Simulation summary

| compound | space group | system | functional | remark | result | expt. |
|---|---|---|---|---|---|---|
| monoclinic Zn$_2$Pb$_4$S$_3$Se$_3$ | C2/m, monoclinic | - | r2SCAN | - | lattice parameter along the a axis 21.32 angstrom; unit-cell parameter b 3.957 angstrom; c-axis lattice parameter 7.488 angstrom; ρ 7.177 g/cm3; mean nearest-neighbour distance 2.743 angstrom; lattice parameter β (conventional cell) 108.8 deg | - |
| AlB2P2Sb | P3m1 | - | HSE06 | - | calculated energy band gap 1.05 eV | - |
| cubic AlIrTiBe | F$\bar{4}$3m, cubic | - | PBEsol | - | directionally averaged hole effective mass (harmonic mean) 0.620 m0; VRH shear modulus G 75.01 GPa; E$_{VRH}$ 198.9 GPa; C$_{11}$ 229.8 GPa; C$_{12}$ 170.5 GPa | - |
| trigonal Ga$_2$PdPt$_3$Lu$_2$ | P3m1, trigonal | - | r2SCAN | - | formation enthalpy -1.10 eV/atom | - |
| tetragonal NiCa$_2$O$_3$F | P4/nmm, tetragonal | - | HSE06 | without LO-TO splitting | ω$_{max}$(Γ) 640 1/cm | - |
| SrAg3 | R-3m | - | HSE06 | - | calculated energy band gap 0.00 eV | - |
| MnC18N5H16O4 | #2 | - | r2SCAN+rVV10 | - | maximum site-projected spin moment 3.345 Bohr magnetons | - |
| cubic CdCu$_7$ | Fm$\bar{3}$m, cubic | - | OFR2 | - | DOS within ~0.2 eV of E$_F$ 0.312 states/eV per atom | - |
| trigonal Pb$_3$Ge$_3$S$_2$Se$_4$ | P$\bar{3}$m1, trigonal | - | PBEsol | - | volume per atom 23.9 Å^3/atom | - |
| La2Cu2AlInGa4 | Pmm2 | +1.5% biaxial strain in the (100) plane, other dimensions held | r2SCAN | - | DOS within ~0.2 eV of E$_F$ 0.275 states/eV per atom; strain-induced change in total energy 5.442 meV/atom; avg. in-plane stress (+ = tension) 2.834 GPa | - |
| orthorhombic MoBa$_3$N$_3$ | Cmcm, orthorhombic | - | r2SCAN | - | DOS within ~0.4 eV of E$_F$ 0.375 states/eV per atom | - |
| rock-salt TaC | Fm-3m | - | LAK | - | DOS within ~0.2 eV of E$_F$ 0.298 states/eV per atom; mean carrier speed at the Fermi energy 10.16 10⁵ m/s | - |
| Fe6Si3N2 | R-3m | at 6 GPa | PBEsol | - | DOS within ~0.4 eV of E$_F$ 0.862 states/eV per atom; spin polarization ratio near the Fermi energy -11.41 %; maximum site-projected spin moment 1.784 Bohr magnetons | - |
| monoclinic Hf$_3$Co$_2$Si$_4$ | C2/m, monoclinic | - | PET-OMat-S (machine-learned potential) | - | volume per atom 15.1 Å^3/atom | - |
| chalcopyrite magnesium silicon arsenide | - | - | PET-MAD-S 1.6 (machine-learned potential) | - | volume per atom 23.5 Å^3/atom | - |
| orthorhombic elemental chlorine | Cmce, orthorhombic | - | G0W0+BSE | - | ground-state direct-exciton binding energy 3.388 eV; E$_{opt}$ (first bright exciton) 5.967 eV; n$_{BSE}$(589 nm) 1.610 | - |
| monoclinic C$_5$FeO$_5$ | C2/c, monoclinic | under 8 GPa | N12-SX | - | calculated E$_g$ (direct) 4.680 eV | - |
| tetragonal In$_2$La$_2$O$_4$I$_3$Br | I4mm, tetragonal | - | r2SCAN+D3(BJ) | - | calculated E$_g$ (direct) 0.986 eV | - |
| tetragonal Lu$_2$La$_2$Ge$_2$O | I4/mmm, tetragonal | - | HSE06 | - | volume per atom 23.5 Å^3/atom | - |
| trigonal Sn$_3$SeS$_3$Te$_2$ | P3m1, trigonal | - | vdW-DF3-opt2 | doubtful: it includes the strain energy of another functional's geometry | formation enthalpy -0.29 eV/atom | - |
| monoclinic Nb$_3$TaAs$_4$Se$_4$ | C2, monoclinic | under 2.5 GPa | r2SCAN | - | volume per atom 18.6 Å^3/atom | - |
| scotlandite (lead(II) sulfite) | - | - | TPSS | - | volume per atom 14.7 Å^3/atom | volume 14.77 Å³/atom (diffraction) |
| monoclinic NbLuSe$_4$ | C2/c, monoclinic | - | PBEsol | - | volume per atom 23.2 Å^3/atom | - |
| trigonal Sc$_6$AsN$_5$ | P31m, trigonal | - | HSE06 | - | volume per atom 15.8 Å^3/atom | - |